First-principles data

Within DD-r2SCANH, hexagonal KLiBeF₄ (P6₃) is found to have a calculated bandgap of 13.65 eV.
orthorhombic Be₂MnO₃ (Imm2) was studied in hybrid DFT (HSE06), where its calculated bandgap equals 4.28 eV.
PbHgF6 (R-3) was studied in hybrid DFT (HSE06), where its calculated bandgap equals 3.09 eV.
Within DFT (r2SCAN), BaFe2O2S2 (Pmna) is found to have a calculated bandgap of 1.79 eV.
Within hybrid DFT (HSE06), rhombohedral Dy₂S₃ (R-3c) (remark: 4f levels left out) is found to have a calculated bandgap of 3.36 eV. In the lab, Dy2S3 (phase not stated) shows a band gap of 2.85 eV.
tetragonal BaLaCuNiO₅ (P4/mmm) was studied in DFT (r2SCAN), where its calculated bandgap equals 0.00 eV.
orthorhombic WO₃ (P2₁2₁2₁) was studied in hybrid DFT (HSE06), where its calculated bandgap equals 3.18 eV. Experimentally, WO3 (P21/c) has a band gap of 2.7 eV.
Within DFT (r2SCAN), monoclinic BaAl₂O(BO₃)₂ (Cm) (no spin) is found to have a calculated bandgap of 5.26 eV. As measured, BaAl2O(BO3)2 (R32) has an optical gap of 6.19 eV.
orthorhombic CsAuO₂ (Pnma) was studied in r2SCAN+rVV10, where its calculated bandgap equals 1.99 eV.
orthorhombic Rb₃AuSi₄ (Pmmn) was studied in hybrid DFT (HSE06), where its calculated bandgap equals 1.28 eV.
tetragonal NaMn₂AsTe (I4mm) was studied in DFT (r2SCAN), where its calculated bandgap equals 0.82 eV.
Within r2SCAN+U+rVV10, tetragonal Cs₂MnPdCl₆ (P4/mmm) is found to have a calculated bandgap of 0.00 eV.
Within hybrid DFT (HSE06), orthorhombic TlF (Pbcm) is found to have a calculated bandgap of 3.58 eV.
Within DD-r2SCANH, monoclinic BeB₂C₂ (Cc) is found to have a calculated bandgap of 2.41 eV.
Within hybrid DFT (HSE06), orthorhombic HBO (Pca2₁) is found to have a calculated bandgap of 8.25 eV.
Tl2Ba2O3 (R-3m) was studied in hybrid DFT (HSE06), where its calculated bandgap equals 2.69 eV.